Q: What does r2SCAN give for K₂InAlSe₄ (space group No. 82)?
A: The volume per atom is 30.7 Å3/atom.

Q: What does r2SCAN+rVV10 give for PtSnI6 (space group R3)?
A: The volume per atom is 37.7 Å3/atom.

Q: What does r2SCAN give for K₃PdO₂ (space group No. 12)?
A: The volume per atom is 21.8 Å3/atom.

Q: What does r2SCAN+rVV10 give for BiNpTe (space group No. 139)?
A: The volume per atom is 30.7 Å3/atom.

Task: estimate the r2SCAN+rVV10 result for Li₃YBi₂ (space group No. 164).
Answer: volume per atom 22.4 Å3/atom

In experiments on MnF3 (C2/c), the volume is 12.55 Å³/atom (diffraction).
Q: What does r2SCAN+U give for MnF₃ (space group No. 149)?
A: The volume per atom is 14.9 Å3/atom.

Task: estimate the r2SCAN+U result for LiFeO₂ (space group No. 127).
Answer: volume per atom 11.2 Å3/atom

Q: What does r2SCAN+rVV10 give for BeMnPN3 (space group Cc)?
A: The volume per atom is 9.2 Å3/atom.